Crystal; Symmetry; System; Theory; Remark; Result; experimental value
Cs₂Au₂HfSe₄; C222; constrained to the Cs₂Ag₂HfSe₄ lattice; GGA-PBEsol; -; electron effective mass 0.23 m_0; -
Ag₂MnSeO₆; R3; magnetic ordering: UUD; CAM-B3LYP; -; magnetization M 0.1 Bohr magnetons per atom; -
M-fergusonite lutetium niobate; -; -; HSE06 hybrid DFT; -; "min. O–1NN distance 1.842 Å; maximum distance from O to its first-shell neighbors 1.912 Å"; -
CdHfF₆; P4/mmm; -; SevenNet-0+D3(BJ) (machine-learned potential); -; "elastic stiffness c44 3.77 GPa; Hill-averaged Poisson ratio 0.309"; -
L12 Pt₃Sn; -; [111] axis strained uniaxially by -1%; r2SCAN-L; -; "density of states within about 0.2 eV of the Fermi energy 0.302 states/eV per atom; mean Fermi speed 2.930 10⁵ m/s; E_strain 0.985 meV/atom; uniaxial tensile stress (negative in compression) -1.850 GPa"; -
Cr3Ga2; P4/mbm; -; MACE-MPA-0 (machine-learned potential); not the ground state; B0 112 GPa; -
MgPb₃S₂SeTe; I4mm; [110] axis strained uniaxially by +0.8%; GGA-PBEsol; -; "strong-absorption onset (α = 10 μm⁻¹) 1.410 eV; reflectance R at λ = 589 nm 49.38 %; refractive index n (λ = 589 nm) 4.825; imaginary refractive index (589 nm) 2.050; refractive index n (λ = 193 nm) 1.245; imaginary refractive index (193 nm) 1.956"; -
Mg5HgS4Se2; P3m1; -; HSE06 hybrid DFT; -; computed band gap 2.2 eV; -
ordered InP₀.₂₅As₀.₂₅Sb₀.₅; Aem2; pressurized to 1.5 GPa; r2SCANh; -; computed min. direct gap 0.644 eV; -
In₅Al₂P₅As₂; Imm2; -; r2SCAN meta-GGA; -; average volume per atom 25 A^3/atom; -
TiVPtS₆; Cm; -2% biaxial strain parallel to (010); rev-vdW-DF2; -; average volume per atom 18 A^3/atom; -
NbW₃S₇Te; P3m1; -; PET-OMat-S (machine-learned potential); doubtful: it includes the strain energy of another functional's geometry; enthalpy of formation -0.7 eV/atom; -
BaSbO₃; C2/m; -; HSE06 hybrid DFT; -; average volume per atom 15 A^3/atom; -
CoFe₇; Fm3̄m; -; PET-OMat-S (machine-learned potential); -; "G_Hill 79.10 GPa; aggregate Young's modulus Y (VRH) 166.7 GPa; elastic stiffness c11 94.40 GPa; elastic stiffness c12 46.13 GPa; elastic stiffness c44 165.1 GPa; Hill-averaged Poisson ratio 0.053"; -
Fe₅Ru₄Si₃; Imm2; constrained to the Fe₅Co₄Si₃ lattice; optPBE-vdW; -; "density of states within about 0.4 eV of the Fermi energy 0.773 states/eV per atom; spin polarisation in the vicinity of the Fermi level 16.80 %; highest spin moment of any atom 2.502 Bohr magnetons"; -
ordered Mg₀.₅Cd₀.₂₅Zn₀.₂₅S; P3m1; P3m1 configuration, 10% heteroatomic pairs; r2SCANh; doubtful: it includes the strain energy of another functional's geometry; energy measured from that of the P3m1 ordering with an unlike-pair fraction of 20% -0.149 meV/atom; -
Ag₄InSnSb₂; P4̄m2; -; r2SCAN meta-GGA; -; average volume per atom 22 A^3/atom; -
CdGeIn₂O₅; P3m1; constrained to the CdGeGa₂O₅ lattice; MS2; -; computed band gap 0.4 eV; -
PtNb₂S₆; C2/m; +2.4% biaxial strain parallel to (001); GFN1-xTB (tight binding); -; computed band gap 0.0 eV; -
La₂NiPtO₆; C2/m; parallel magnetic moments; WC; -; highest spin moment of any atom 1.436 Bohr magnetons; -
CuGe₂Sb₃; Cc; pressurized to 1 GPa; GGA-PBEsol; -; density of states within about 0.4 eV of the Fermi energy 0.170 states/eV per atom; -
Fe3Ru2Pt4Ni3; P2/m; -; GGA-PBEsol; not the ground state; magnetization M 1.0 Bohr magnetons per atom; -
hexagonal ditantalum nitride; P3̄1m; [11̄00] axis strained uniaxially by -1.2%; rev-vdW-DF2; -; density of states within about 0.2 eV of the Fermi energy 0.352 states/eV per atom; -
PbAg₂GeO₄; I222; -; DFT-LDA; doubtful: it includes the strain energy of another functional's geometry; enthalpy of formation -1.0 eV/atom; -
CaNb₂In₄; I4/mmm; -; HISS; -; computed band gap 0.0 eV; -
gallium dibromide (GaBr₂); C2/m; pressurized to 1.5 GPa; DD-PBE0; -; "computed min. direct gap 3.855 eV; median energy of optical excitations 8.258 eV"; -
ordered Hf₀.₅Ti₀.₅Nb₀.₅Ta₀.₅C₂; P1̄; -1.6% biaxial strain parallel to (100); HSE06 hybrid DFT; -; average volume per atom 11 A^3/atom; -
Ca4SnTe5; I4/mmm; at 1.5 GPa; r2SCAN meta-GGA; -; electron effective mass 0.14 m_0; -
TiWCu₂Rh₂; Imm2; -; r2SCAN meta-GGA; -; enthalpy of formation 0.0 eV/atom; -
FeSi; Pm-3m; +1.5% biaxial strain in the (111) plane; vdW-DF3-opt2; -; computed band gap 0.0 eV; unstrained FeSi (cubic, P213): band gap = 0.06 eV (single crystal, electrical resistivity)
La₄Cu₄O₄SSe₃; P4mm; [110] axis strained uniaxially by +0.8%; GGA-PBEsol; -; electron effective mass 0.55 m_0; -
LaCdPO; R3̄m; -; WC; doubtful: it includes the strain energy of another functional's geometry; enthalpy of formation -1.9 eV/atom; -